Simulation summary

| Compound | Symmetry | Case | measured | Theory | Computed widest gap near the Fermi level [eV] | Computed gap between filled and empty levels [eV] |
|---|---|---|---|---|---|---|
| orthorhombic Ti4Pt3NiGe4 | Amm2, #38 | neutral germanium vacancy (next to 4 Pt), 24-atom cell | - | HSE06 | 0.436 | 0.131 |
| rhombohedral NaSr2TlCl6 | R3, #146 | indium substituting for thallium, 1 in 4 | - | WC | 3.852 | 3.852 |
| monoclinic SiGe5N8 | Pm, #6 | neutral silicon antisite on the germanium site (site 5 of 5), 28-atom cell | - | HSEsol | 4.066 | 4.066 |
| MnGa2Se4 | I-4 | - | band gap 2.67 eV (defective chalcopyrite, single crystal, 0 K, temperature-dependent optical absorption) | TASK | 2.478 | 2.478 |